Calculated properties

monoclinic Ir2Sn2SeS (Pc), +2.4% equibiaxial strain in (010), other strain components zero by DFT-HSE06 => computed minimum direct energy gap 1.238 eV, strain-induced change in total energy 22.17 meV per atom, average in-plane stress (tensile positive) 7.233 GPa
monoclinic SnGa4S7 (Pc) by revM06 => computed minimum direct energy gap 5.155 eV; vs experiment: band gap = 3.1 eV
4H-SiC (P63mc), +3% shear strain between [1-100] and [11-20] by DD-r²SCANH => computed minimum direct energy gap 4.555 eV; vs experiment: unstrained SiC (cubic, F-43m): smallest direct gap = 6.0 eV (300 K)
tetragonal Ba2ZnF6 (I4/mmm) by DD-RSH-CAM => computed minimum direct energy gap 11.40 eV